Co2Fe2BC (Pm, No. 6), uniaxial [100] strain of +3%, laterally clamped
functional: GGA-PBEsol
magnetic moment: 0.73 μB per atom

Sn2HfGeO8 (Pmmm, No. 47)
functional: MACE-MPA-0 (machine-learned potential)
formation energy: -2.23 eV per atom

ordered Hf0.25Zr0.75O2 (P-42m, No. 111), biaxially strained by -1% in the (110) plane
functional: GGA-PBE
electron effective mass: 0.80 electron masses

L10 MnIr (P4/mmm, No. 123), biaxially strained by -1.2% in the (110) plane
functional: SevenNet-l3i5 (machine-learned potential)
volume: 12.8 Å³ per atom
expt.: unstrained MnIr (P4/mmm): volume = 13.53 Å³/atom (diffraction)

ordered Mg0.25Zn0.75O (I-42m, No. 121), biaxially strained by +0.75% in the (001) plane
functional: rigid-ion Morse (force field)
energy relative to the unstrained cell: 0.291 meV/atom
mean in-plane stress, positive in tension: 0.516 GPa

In6TeSSe4, 2D form, uniaxial ΔL/L_0 = +3.2% along the in-plane direction orthogonal to a shortest lattice vector
functional: GGA-PBEsol
calculated band gap: 1.21 eV

WNbSe4 (P-6m2, No. 187), uniaxial [1-100] strain of -4.5%, laterally clamped
functional: r2SCAN+rVV10
mean distance to the nearest neighbour: 2.530 Å
shortest distance from Se to its first shell of neighbours: 2.510 Å
longest distance from Se to its first shell of neighbours: 2.576 Å

CsSrF3 (Pm-3m)
functional: GGA-PBE
lowest optical phonon at the zone centre (negative if imaginary): 31.43 cm⁻¹